Ga4Ba3 (No. 71) by r2SCAN+rVV10 => volume 32.0 Å³/atom
LiV2O5 (Pmn21) by r2SCAN+U => volume 11.8 Å³/atom; vs experiment: LiV2O5 (Cmcm): volume = 12.53 Å³/atom (diffraction)
TiCu3KSe4 (No. 215) by HSE06 => volume 25.4 Å³/atom
TiMo(PO4)3 (R-3) by r2SCAN => volume 13.6 Å³/atom
BiLa3O6 (No. 14) by r2SCAN => volume 18.3 Å³/atom
AlHf3N2 (P63/mmc) by r2SCAN => volume 14.2 Å³/atom
SnSr7Sb2O2 (No. 139), treated as non-magnetic by r2SCAN => volume 29.2 Å³/atom
ordered Sc0.5Al0.5N (No. 33) by r2SCAN => volume 12.1 Å³/atom
Pd by PBEsol => volume 14.6 Å³/atom; vs experiment: volume = 14.71 Å³/atom (diffraction)
Hg2AsI2 (P21/c), no spin by r2SCAN+rVV10 => volume 31.1 Å³/atom
CrO5P (No. 85) by r2SCAN+rVV10 => volume 10.9 Å³/atom
ZnAg2GeTe4 (No. 82) by r2SCAN+rVV10 => volume 30.0 Å³/atom